Lattice constant a, by material and method

SrSn3 (R-3m): calculated: PBEsol 6.861 Å | lab: 6.94 Å (Mg3In type)
LaAu2Si2 (I4/mmm): calculated: r2SCAN 4.371 Å; PBEsol 4.32 Å; PBE 4.387 Å | lab: 4.337 Å (ThCr2Si2 type, X-ray powder diffraction)
BaAg2Sn2 (I4/mmm): calculated: r2SCAN 4.844 Å; PBEsol 4.783 Å | lab: 4.81 Å (diffraction)
L12 LuPt3: calculated: PBEsol 4.025 Å; HSE06 4.051 Å; revPBE+D3 4.015 Å; PBE0 4.049 Å; BLYP 4.164 Å | lab: 4.027 Å (X-ray powder diffraction)
Na4BeAlSi4O12Cl (I-4): calculated: r2SCAN 8.622 Å | lab: 8.583 Å (beryllosodalite, tetragonal); 8.64 Å (tugtupite)
B20 RuGe (P213): calculated: LDA 4.797 Å; r2SCAN 4.857 Å; PBEsol 4.83 Å; PBE 4.892 Å; vdW-DF2 5.07 Å | lab: 4.847 Å (X-ray diffraction); 4.85 Å (cubic); 4.846 Å (FeSi type, x-ray diffraction)
RbGdSe2 (R-3m): calculated: PBEsol 4.216 Å | lab: 4.247 Å (153 K, diffraction)
LiErO2 (I41/amd): calculated: PBE 4.408 Å | lab: 4.42 Å (tetragonal, α-LiFeO2 type, X-ray diffraction); 4.429 Å (diffraction)
Sr2Bi (I4/mmm): calculated: r2SCAN 5.124 Å; PBEsol 5.039 Å; PBE 5.143 Å | lab: 5.01 Å (La2Sb type, X-ray diffraction)
O3-type NaCrS2 (R-3m): calculated: r2SCAN 3.574 Å; PBEsol 3.538 Å; PBE 3.588 Å | lab: 3.554 Å (F5_1); 3.527 Å (powder, synchrotron X-ray diffraction); 3.53 Å (α-NaFeO2 type, hexagonal axes); 3.55 Å (caswellsilverite)
CeAlSi (I41md): calculated: PBEsol 4.147 Å | lab: 4.251 Å (powder X-ray diffraction)
antiperovskite La3InO (Pm-3m): calculated: PBEsol 5.01 Å; r2SCAN 5.085 Å | lab: 5.072 Å (X-ray powder diffraction); 5.19 Å (powder)
K3HoV2O8 (P-3m1): calculated: PBE+U 5.999 Å | lab: 5.849 Å (293 K, diffraction)
ZnCr2O4 (I41/amd): calculated: r2SCAN 5.904 Å; PBE 5.967 Å; PBE+U 6.002 Å; PBEsol 5.894 Å | lab: 5.888 Å (5.4 K, synchrotron X-ray powder diffraction); 5.889 Å (6.9 K, synchrotron X-ray powder diffraction)
rock-salt NdN: calculated: PBE0 5.146 Å; HSE06 5.145 Å; PBE 5.164 Å; LDA 5.073 Å; SCAN 5.147 Å | lab: 5.15 Å (NaCl type); 5.129 Å (diffraction); 5.132 Å (B1); 5.14 Å (NaCl type)
HfNiSn half-Heusler: calculated: r2SCAN 6.07 Å; PBE0 6.072 Å; HSE06 6.074 Å; rVV10 6.156 Å; RPBE 6.171 Å | lab: 6.084 Å (diffraction); 6.08 Å (half-Heusler, synchrotron powder XRD); 6.083 Å (AgAsMg type, powder)